First-principles data

LaAgPb [P63mc] / HSE06 / calculated E<sub>g</sub> 0.00 eV
LiBaGaP<sub>2</sub>(001) [C2/m], 8.3 Å film / vdW-DF-C09 / calculated E<sub>g</sub> 0.77 eV
GaMoO<sub>4</sub>F(001) [P4/nmm], 8.0 Å film / r2SCAN / calculated E<sub>g</sub> 3.52 eV
BaSrTe<sub>2</sub>(110) [P4/mmm], 17.0 Å film / HSE06 / calculated E<sub>g</sub> 2.44 eV
Ba<sub>2</sub>MgH<sub>6</sub>(111) [Fm-3m], 18.4 Å film / HSE06 / calculated E<sub>g</sub> 3.51 eV
MoCo<sub>2</sub>(001) [Cmcm], 4.1 Å film / PBEsol / calculated E<sub>g</sub> 0.00 eV
VIr<sub>3</sub>(311) [Pm-3m], 6.9 Å film / r²SCAN+SOC / calculated E<sub>g</sub> 0.00 eV
NiO2F [C2221], (110) surface, 4.0 Å film / HSE06 (remark: doubtful) / calculated E<sub>g</sub> 1.32 eV
MnNi<sub>3</sub> [P6<sub>3</sub>/mmc] / PBEsol+SOC / calculated E<sub>g</sub> 0.00 eV [measured: MnNi3 (ordered fcc, Pm-3m): band gap = 0 eV (metallic, no gap)]
Fe2Co3Pd3 [P3m1], (11-20) surface, 4.0 Å film / HSE06 / calculated E<sub>g</sub> 0.00 eV
PbHfO<sub>3</sub> (lead hafnate) [R-3], (10-11) surface, 13.9 Å film / PBEsol / calculated E<sub>g</sub> 2.65 eV [measured: bulk PbHfO3 (perovskite, Pbam): band gap = 3.4 eV (optical measurement)]
TaSn<sub>3</sub>S<sub>2</sub>Se<sub>6</sub> [P2/m], free-standing 2D crystal, 2 layers / HSE12s / calculated E<sub>g</sub> 0.00 eV